Calculations on Si2N2O (No. 36) (-4.5% (010) biaxial strain) with PBEsol (remark: without LO-TO splitting) yield a maximum zone-center phonon frequency (no LO-TO splitting) of 1093 cm⁻¹.

With HSE06, we obtain for MgHgS2 (R-3m) a calculated band gap of 2.61 eV.

Calculations on SiO2 (R32) (at 20 GPa) with M11 yield a calculated Eg^dir of 11.71 eV. Measurements on SiO2 (P42/mnm) at ambient pressure find an optical gap of 8.75 eV (single crystal, 290 K, optical absorption threshold).

Calculations on YZn2Si2 (C2/m) with vdW-DF3-opt2 yield a calculated band gap of 0.00 eV.

With HSE06+BSE, we obtain for LaY2LuO6 (P3m1) (remark: doubtful) a ground-state direct-exciton binding energy of 0.544 eV and a refractive index at 589 nm including excitonic effects of 2.148.

Calculations on AgMgSe2O6 (No. 12) (+2.4% [100] uniaxial strain, lateral dimensions fixed) with r2SCAN yield a N(E) within ~0.2 eV of EF of 0.241 states/eV per atom, an energy relative to the unstrained structure of 1.079 meV per atom and an axial stress under uniaxial loading (tensile positive) of 0.980 GPa.

With HSE06, we obtain for TiIrGe (P-6m2) (-0.75% uniaxial strain along [0001]) an average volume per atom of 14.7 Å³ per atom.

With PBEsol, we obtain for Hg3ZnS2Te2 (Pmm2) (remark: without LO-TO splitting) a maximum zone-center phonon frequency (no LO-TO splitting) of 252 cm⁻¹.